Calculated properties

Gd3AsO7 (C2221) by GGA-PBEsol => magnetic moment 1.91 μ_B/atom
CaSbO3 (C2/m) by GGA-PBEsol (remark: without LO-TO splitting) => ω_max(Γ) 606 cm⁻¹
Ti2Ni4CdGa (P4/mmm) by LDA => density of states N(E) averaged over approximately EF ± 0.2 eV 0.915 states/eV per atom
Mo2Co3Si (P63/mmc) by SOGGA => computed VBM–CBM gap 0.00 eV
In4BP4Sb (Imm2) by r²SCAN => theoretical density 4.931 g cm⁻³, nearest-neighbor distance averaged over all atoms 2.456 Å, cell parameter a 3.962 Å, lattice parameter b 4.078 Å, unit-cell edge length c 29.83 Å, average distance from the B site to its 4 nearest neighbors 2.222 Å
C2N2O6S2 (C2/c) by LDA (remark: doubtful) => reciprocal of the direction-averaged inverse hole effective mass 6.817 m_0
Pt3W2 (I4/mmm), keeping the V2Pt3 lattice by r²SCAN => nearest-neighbor distance averaged over all atoms 2.676 Å, average distance from the W site to its 12 nearest neighbors 2.711 Å
CdRbSbCl6 (P312), +2.4% (0001) biaxial strain, out-of-plane dimension fixed by HSE06 => computed VBM–CBM gap 4.24 eV
Pd6MnV (P4/mmm), under 10 GPa by OFR2 => atomic volume 13.6 Å³/atom
RhCoZrMg (P-42m) by MACE-MPA-0 (machine-learned potential) => lowest zone-center optical phonon frequency (negative if imaginary) 106.9 cm⁻¹
In2Ca3O6 (I4/mmm) by GGA-PBEsol => lowest zone-center optical phonon frequency (negative if imaginary) -157.3 cm⁻¹, one-third of the trace of the high-frequency dielectric tensor 4.330, strong optical absorption onset E_onset at 10 μm⁻¹ 3.746 eV, R(589 nm) 16.63 %, refractive index at 589 nm 2.352, extinction coefficient κ (λ = 589 nm) 0.223
HgCl2 (mercuric chloride) (Pnma), +4.5% (100) biaxial strain by HSE06+D3 => cell parameter a 12.60 Å, unit-cell edge length c 4.627 Å, theoretical density 4.793 g cm⁻³, nearest-neighbor distance averaged over all atoms 2.287 Å, smallest first-neighbour distance of mercury 2.285 Å, maximum first-shell Hg–neighbour separation r_max 2.290 Å; vs observed: HgCl2 (Pnma): a = 12.735, b = 5.963, c = 4.325 Å (diffraction, on the paper's own axes); unstrained HgCl2 (Pnma): density 5.42 g/cm³ (293 K)
SnMg2SiAs4 (I-4), +1% (100) biaxial strain by GGA-PBEsol => atomic volume 25.7 Å³/atom
RuCoFeGe (P3m1), P3m1 chemical order, 67% hetero-pairs by LDA (remark: doubtful: it includes the strain energy of another functional's geometry) => total energy minus that of the P3m1 configuration in which 33% of pairs are unlike -0.924 meV/atom
SnO2 (C2/m), on the lattice of PbO2 by SCAN => computed minimum direct band gap 0.762 eV; vs observed: SnO2 (P42/mnm): band gap 3.7 eV (n-type)
SiO2 (I41/amd), -0.5% uniaxial strain along [100] by r²SCAN => atomic volume 19.9 Å³/atom; vs observed: unstrained SiO2 (P3221): volume 12.56 Å³/atom (diffraction)